Formula & Symmetry & System & Method & Remark & Result & measured \\
\hline
ordered Ga$_{0.75}$Al$_{0.25}$As & Amm2, orthorhombic & - & DFT-PBE & - & lattice constant a 4.077 Å; lattice constant b 8.147 Å; lattice constant c 11.50 Å; density 4.658 g/cm³; mean distance to the nearest neighbour 2.490 Å; shortest distance from Al to its first shell of neighbours 2.484 Å & - \\
ordered Hf$_{0.25}$Ti$_{0.75}$O$_{2}$ & P2/m, monoclinic & - & DFT-PBEsol & - & computed band gap 1.89 eV & - \\
WTiO4 & Cmmm & +0.75% uniaxial strain along [001] & PET-OMAD-S (machine-learned potential) & - & energy relative to the unstrained cell 0.544 meV/atom; uniaxial stress, positive in tension 2.125 GPa & - \\
body-centered cubic Ni & - & - & PET-OMat-S (machine-learned potential) & doubtful: the cell is unstable against strain in DFT & elastic constant C11 155.7 GPa; elastic constant C12 221.9 GPa; elastic constant C44 156.6 GPa & - \\
Cr$_{3}$Ge & Cmmm, orthorhombic & - & DFT (LDA) & - & density of states within about 0.2 eV of the Fermi level 0.891 states/eV per atom; mean Fermi velocity 3.131 10⁵ m/s & - \\
Ge3SiO8 & P2/m & +2% biaxial strain in the (100) plane & rigid-ion Morse (force field) & - & energy relative to the unstrained cell 11.99 meV/atom; mean in-plane stress, positive in tension 10.26 GPa & - \\
ordered Hg$_{0.5}$Zn$_{0.5}$Te & P$\bar{4}$m2, tetragonal & [110] axis strained by -2.25%, remaining dimensions unchanged & DFT-PBEsol & without LO-TO splitting & highest zone-center phonon frequency 183 cm-1 & - \\
Sc$_{2}$LaAlO$_{6}$ & R3, rhombohedral & at a pressure of 12 GPa & DFT-HSE06 & - & computed smallest direct gap 6.012 eV & - \\
ordered Cd$_{0.5}$Zn$_{0.5}$S & Cm, monoclinic & - & PBE0@PBE & - & computed band gap 3.31 eV & - \\
ordered GaP$_{0.5}$Sb$_{0.5}$ & R3m, rhombohedral & under biaxial strain of -2.4% in the (11$\bar{2}$0) plane & DFT-PBE & - & volume 24.4 Å³/atom & - \\
AlGaZnO$_{4}$ & R3m, rhombohedral & - & MACE-MPA-0 (machine-learned potential) & - & formation energy -2.18 eV/atom & - \\
Zr3TiO6Se2 & Pm & at 3 GPa & DFT-r2SCAN & - & longest distance from Ti to its first shell of neighbours 2.082 Å; change in volume -3.051 % & - \\
CsIF2 & R-3m & - & SevenNet-0 (machine-learned potential) & - & volume 28.1 Å³/atom & - \\
ordered TaAs$_{0.5}$P$_{0.5}$ & Imm2, orthorhombic & under biaxial strain of -3% in the (001) plane & MS2 & - & density of states within about 0.2 eV of the Fermi level 0.122 states/eV per atom & - \\
TiHf$_{2}$NbSi$_{4}$ & Pmmm, orthorhombic & - & RPBE & doubtful: it includes the strain energy of another functional's geometry & formation energy -0.39 eV/atom & - \\
ZrSn$_{3}$Te$_{8}$ & R$\bar{3}$m, rhombohedral & - & PET-OMat-S (machine-learned potential) & - & bulk modulus 21 GPa & - \\
S & P3$_{2}$21, trigonal & - & DFT-PBE & - & density 1.564 g/cm³; mean distance to the nearest neighbour 2.078 Å; lattice constant c 4.423 Å; mean distance from the S site to its 2 nearest neighbours 2.078 Å & S (octahedral (orthorhombic), Fddd): density 2.07 g/cm³ (273 K) \\
GePbC$_{2}$ & R3m, rhombohedral & - & r²SCAN+rVV10 & - & density of states within about 0.2 eV of the Fermi level 0.338 states/eV per atom; mean Fermi velocity 5.021 10⁵ m/s & - \\
HfZrMo$_{4}$N$_{6}$ & P312, trigonal & under biaxial strain of -1% in the (0001) plane & DFT-r2SCAN & - & computed band gap 0.00 eV & - \\
ordered Cd$_{0.5}$Zn$_{0.5}$O & Pmc2$_{1}$, orthorhombic & - & DFT-PBEsol & - & longest distance from Cd to its first shell of neighbours 2.220 Å & - \\
PtRh$_{2}$Ni$_{3}$Al$_{6}$ & Pmm2, orthorhombic & under biaxial strain of +4.5% in the (100) plane & DFT-PBEsol & - & density of states within about 0.4 eV of the Fermi level 0.400 states/eV per atom; energy relative to the unstrained cell 37.95 meV/atom; mean in-plane stress, positive in tension 11.15 GPa & - \\
K$_{2}$TaNbO$_{6}$ & R3m, rhombohedral & - & HSE06@PBE & - & computed band gap 3.86 eV & KTa0.5Nb0.5O3 (alloy): band gap 3.6 eV \\
MnPd & P$\bar{6}$m2, hexagonal & - & RPBE & not the ground state & density of states at the Fermi level 0.517 states/eV per atom; spin polarisation near the Fermi level -36.33 %; largest spin moment on one atom 3.916 μB; energy relative to the CsCl type structure 164.5 meV/atom & MnPd (P4/mmm): ordered moment 4.4 μB (for Mn, neutron diffraction) \\
CoAg$_{2}$Al$_{3}$ & P3m1, trigonal & - & EAM (force field) & doubtful: it relaxed to a cell whose proportions differ from the given one's by over 8% & elastic constant C44 24.79 GPa; Poisson's ratio (Hill average) 0.350; longitudinal speed of sound in a polycrystal 4.877 km/s; transverse speed of sound in a polycrystal 2.343 km/s; elastic Debye temperature 312.2 K & - \\
InGaO$_{3}$ & R$\bar{3}$, rhombohedral & - & MACE-MPA-0 (machine-learned potential) & - & shear modulus (Hill average) 71.67 GPa; Young's modulus (Hill average) 188.7 GPa; elastic constant C11 289.6 GPa; elastic constant C12 139.1 GPa; elastic constant C13 105.0 GPa; elastic constant C33 269.1 GPa & - \\
RbO$_{4}$I & F$\bar{4}$3m, cubic & - & MACE-MPA-0 (machine-learned potential) & - & volume 24.9 Å³/atom & RbO4I (I41/a): volume 19.04 Å³/atom (diffraction) \\
gamma-CuBr & F-43m & -1% uniaxial strain along [111] & GFN1-xTB (tight binding) & - & energy relative to the unstrained cell 0.347 meV/atom; uniaxial stress, positive in tension -0.450 GPa & - \\
β-GaSe & P6$_{3}$/mmc, hexagonal & under biaxial strain of -1.5% in the (0001) plane & PET-MAD-S 1.6+D3(BJ) (machine-learned potential) & - & lowest optical phonon at the zone centre (negative if imaginary) 18.21 cm⁻¹ & - \\
HfZrTi$_{2}$O$_{8}$ & C222, orthorhombic & under biaxial strain of +1.5% in the (001) plane & DFT-PBE & - & energy relative to the unstrained cell 3.288 meV/atom; mean in-plane stress, positive in tension 2.852 GPa & - \\
CaCl$_{2}$ & Fm$\bar{3}$m, cubic & - & PBE0@PBE & - & computed band gap 7.18 eV & CaCl2 (Pnnm): band gap 10.5 eV (single crystal, XPS and quantum yield) \\
ordered NaBr$_{0.25}$Cl$_{0.75}$ & Pm$\bar{3}$m, cubic & - & PET-MAD-S 1.6 (machine-learned potential) & - & volume 23.1 Å³/atom & - \\
ordered W$_{0.5}$Mo$_{0.5}$O$_{3}$ & P4cc, tetragonal & - & DFT-r2SCAN & - & volume 13.6 Å³/atom & - \\